Computed values

HSE06 predicts that Cs2SiSb2 [Ibam] has a calculated E_gap of 1.20 eV.
HSE06 gives HfMgDyK3O6 [P6322] (remark: 4f levels left out) a calculated E_gap of 5.69 eV.
HSE06 predicts that GaRbH3 [P21/c] has a calculated E_gap of 4.50 eV.
r2SCAN predicts that NbSiSb [P4/nmm] has a calculated E_gap of 0.00 eV.
r2SCAN+rVV10 gives Bi4PtRh3SrK [Pm] a calculated E_gap of 0.00 eV.
r2SCAN gives AgInO2 [R-3m] (no spin) a calculated E_gap of 0.00 eV. Experimentally, AgInO2 (3-layer polytype, R-3m) has a band gap of 2.1 eV (powder, diffuse reflectance).
HSE06 gives Bi3TeO9B [P63] a calculated E_gap of 4.03 eV.
r2SCAN gives Hf3GeO8 [P-43m] (non-spin-polarized) a calculated E_gap of 4.89 eV.
HSE06 gives Nb6Al2O11 [P-3m1] a calculated E_gap of 1.74 eV.
HSE06 gives TaS2Cl2 [P-1] a calculated E_gap of 2.50 eV.
r2SCAN+rVV10 gives Nb3S4 [P63/m] a calculated E_gap of 0.00 eV. Experimentally, it has a band gap of 0 eV (a metal, no gap).
HSE06 predicts that alpha-calcium pentafluoroaluminate [C2/c] has a calculated E_gap of 9.64 eV.
PBEsol predicts that Mo7HfN12 [Cm] has a calculated E_gap of 0.00 eV.
r2SCAN gives Cu6BaSi2 [Cmcm] a calculated E_gap of 0.00 eV.
HSE06 predicts that ThMgN2 [R-3m] has a calculated E_gap of 2.42 eV.
r2SCAN gives Ga4Co3 [Amm2] a calculated E_gap of 0.00 eV.
r2SCAN+rVV10 predicts that ScCr5Te9 [P6322] has a calculated E_gap of 0.00 eV.
GW (G0W0 from r2SCAN) gives BaBe3O4 [P-62c] a calculated E_gap of 6.74 eV.
GW (G0W0 from HSE06) predicts that TiRu2Ge [Fm-3m] (start: HSE06) has a calculated E_gap of 0.35 eV.
HSE06 gives B3C2N3 [Cm] (no spin) a calculated E_gap of 2.70 eV.
HSE06 gives BiNaK2O4 [P2/c] a calculated E_gap of 2.72 eV.
r2SCAN predicts that BiCsO3 [P63/mmc] has a calculated E_gap of 1.72 eV.
HSE06 predicts that Mg4Ba4SbAs3F4 [P4mm] has a calculated E_gap of 2.02 eV.
HSE06 predicts that GaYLiPN4 [I-4] has a calculated E_gap of 4.39 eV.